Calculated properties

compound; space group; case; expt.; theory; remark; formation energy [eV/atom]
Fe3NiB2; Fmm2; -; -; GGA-PBE; doubtful: it includes the strain energy of another functional's geometry; -0.27
TaW3GeSi7; Cm; -; -; r²SCAN; -; -0.27
ZrHfGeSiO8; Pmmm; -; -; SevenNet-0 (machine-learned potential); -; -2.61
Ga2PAs; P3m1; -; -; r²SCAN; doubtful: it includes the strain energy of another functional's geometry; -0.46
Bi3Sb3Se3Te5S; -; two-dimensional (2D) nanosheet; -; PET-OMat-S (machine-learned potential); -; -0.26
Ag3Au3In2; Pmm2; -; -; GGA-PBEsol; -; -0.01
Ga5AlN3As3; Pm; -; -; PET-MAD-S 1.6 (machine-learned potential); -; -0.30
ZrSn3S8; C2/m; -; -; revTPSS; doubtful: it includes the strain energy of another functional's geometry; -0.70
SnGeO4; C2; -; -; GGA-PBE; -; -1.45
TiNbRu2; Fm-3m; -; -; GGA-PBE; -; -0.47
La4Pb3; I-43d; -; formation enthalpy = -489.1 kJ/mol (300 K, direct isoperibol calorimetry); MACE-MPA-0 (machine-learned potential); -; -0.64
Sr2ZrHfO6; I4/m; -; -; GGA-PBEsol; -; -3.42
PtNiSi; P3m1; -; -; r2SCAN+rVV10; doubtful: it includes the strain energy of another functional's geometry; -0.52
InBiSc2Te6; Pm; -; -; PET-MAD-S 1.6+D3(BJ) (machine-learned potential); -; -0.87
MgCd3O4; Pm-3m; -; -; SevenNet-l3i5 (machine-learned potential); -; -1.34
β-Ge3N4; P63/m; -; Ge3N4 (phase not stated): formation enthalpy = -15.1 kcal/mol, or -0.0935 eV/atom (298 K); SevenNet-l3i5+D3(BJ) (machine-learned potential); -; -0.19
corundum-type Ga2O3; -; -; Ga2O3 (monoclinic, C2/m): formation enthalpy = -1089.1 kJ/mol (298 K); WC; doubtful: it includes the strain energy of another functional's geometry; -1.89
Ga5AlSbP5; Cm; -; -; PET-MAD-S 1.6 (machine-learned potential); -; -0.46
Al6P4SbAs; Cm; -; -; GGA-PBE; doubtful: it includes the strain energy of another functional's geometry; -0.50
Zr3Ti4NbN8; Pm; -; -; vdW-DF-C09; doubtful: it includes the strain energy of another functional's geometry; -2.13
Ni3Al4; C2/m; -; -; GGA-PBE; -; -0.41
ZnIn2Se4; Aem2; -; -; PW91; -; -0.62
In2GaSeS3; P3m1; -; -; rev-vdW-DF2; -; -0.55
NaLiTa2O6; R3; -; -; r2SCAN+rVV10; doubtful: it includes the strain energy of another functional's geometry; -2.93
Na2WO4; Fd-3m; -; formation enthalpy = -2.2872 eV/atom (single crystal, 298.15 K, solution calorimetry); r²SCAN; -; -2.34
cubic Na3SbS4; -; -; -; r²SCAN; -; -0.95
tolbachite (CuCl2); -; -; formation enthalpy = -220.1 kJ/mol (298 K); PBE+D3(BJ); -; -0.56
Sb2STe2; C2/m; -; -; SCAN; doubtful: it includes the strain energy of another functional's geometry; -0.12
ilmenite NaNbO3; -; -; NaNbO3 (Pbcm): formation enthalpy = -1315.9 kJ/mol (298 K); r²SCAN; doubtful: it includes the strain energy of another functional's geometry; -2.66
Zr3N4; I-43d; -; -; GGA-PBE; doubtful: it includes the strain energy of another functional's geometry; -1.36
Ge3SiO8; C2; -; -; SevenNet-0 (machine-learned potential); -; -1.95
TiWCN; P3m1; -; -; GGA-PBEsol; doubtful: it includes the strain energy of another functional's geometry; -0.77